First-principles data

## Rb₄AuCl₃ (Pm3̄m, #221)
PBEsol results
calculated band gap: 3.47 eV

## KRuO₃ (P2₁/m, #11)
HSE06 results
remark: doubtful
calculated band gap: 0.98 eV

## niobium iron antimonide (F4̄3m, #216)
GW (G0W0 from HSE06) results
calculated band gap: 0.40 eV
measured: band gap 0.51 eV (at an unstated temperature, from high-temperature transport measurements)

## Sc₂TiSnN (P4/mmm, #123)
HSE06 results
calculated band gap: 0.00 eV

## 1T-hafnium(IV) selenide, at 2 GPa
HSE06+D3(BJ) results
calculated band gap: 0.48 eV
measured: HfSe2 (P-3m1) at ambient pressure: band gap 1.24 eV (300 K, transmittance and thermoreflectance)

## Fe5Sn (Cmmm)
r²SCAN results
calculated band gap: 0.00 eV

## In5AlAs3Bi3 (P3m1), -2% uniaxial strain along [11-20]
HSE06 results
calculated band gap: 0.00 eV

## hafnium vanadate (Pa3̄, #205)
HISS results
calculated band gap: 4.81 eV

## GePbSi₂C₃Sn (Cm, #8)
vdW-DF3-opt1 results
calculated band gap: 0.00 eV

## antiperovskite Sr3SnO (Pm-3m)
r²SCAN results
remark: doubtful: the gap is so narrow that the bands may be crossed or inverted
calculated band gap: 0.04 eV

## Li4CuNBrCl (Imm2), -1% biaxial strain in the (010) plane
r2SCAN+D4 results
calculated band gap: 1.41 eV

## CsCl-type RhIn (Pm-3m), -2% biaxial strain in the (001) plane
HSE03 results
calculated band gap: 0.00 eV